Within PBE0@PBE, In2Ga3Al3N8 (Pm) (-0.5% biaxial strain in the (100) plane) is found to have a calculated VBM–CBM gap of 3.33 eV.

Al2AgCo2 (R-3m, no. 166) was studied in PET-OMat-S (machine-learned potential), where its lowest optical phonon frequency at Γ (imaginary shown as negative) equals 52.68 cm^-1.

AlCo3 (Pm-3m) was studied in GGA-PBE, where its magnetic moment equals 0.96 Bohr magnetons per atom.

Within r2SCAN+rVV10, AlGa2YN4 (P2/m, no. 10) (lattice fixed to that of YSc2AlN4) is found to have a Hill-averaged shear modulus GH of 59.69 GPa, a Young's modulus E in the Hill approximation of 154.6 GPa, a Poisson's ratio (Voigt–Reuss–Hill average) of 0.295, a polycrystalline P-wave velocity of 6.058 km s⁻¹ and a transverse elastic wave velocity in the polycrystal of 3.267 km s⁻¹.

Within vdW-DF, GeF2 (Pnma) (-1.5% uniaxial strain along [010]) (remark: doubtful) is found to have a hole effective mass (harmonic mean over directions) of 8.236 m0.

Within SevenNet-0 (machine-learned potential), Hg2MgS2Se (P3m1, no. 156) is found to have an incompressibility of 45 GPa.

Within GGA-PBEsol, GaSc2YN4 (R3m, no. 160) (remark: doubtful: it includes the strain energy of another functional's geometry) is found to have a formation enthalpy of -1.49 eV/atom.

Within PBE+D3(BJ), ordered Mo0.5W0.5PBr (P-6m2, no. 187) is found to have a formation enthalpy of -0.03 eV/atom.

Within MACE-MPA-0 (machine-learned potential), Zr2Ge2TeO (P4mm, no. 99) is found to have a lowest optical phonon frequency at Γ (imaginary shown as negative) of -211.8 cm^-1.

Within PBE0@PBE, ordered Mg0.5Zn0.5SnO3 (R3, no. 146) is found to have a calculated minimum vertical band gap of 4.656 eV.

In5Cl9 (R-3c, no. 167) (+1.2% isotropic strain within the (0001) plane) was studied in GGA-PBEsol, where its cell volume per atom equals 27.4 A^3/atom. When unstrained In5Cl9 (R-3c) is measured, the volume is 28.01 Å³/atom (diffraction).

Within PET-MAD-S 1.6 (machine-learned potential), ordered In0.75Ga0.25Te (I422, no. 97) ((110)-plane biaxial strain: +3%, cell clamped out of plane) is found to have a strain energy per atom of 9.803 meV per atom and a mean biaxial stress (tension positive) of 1.512 GPa.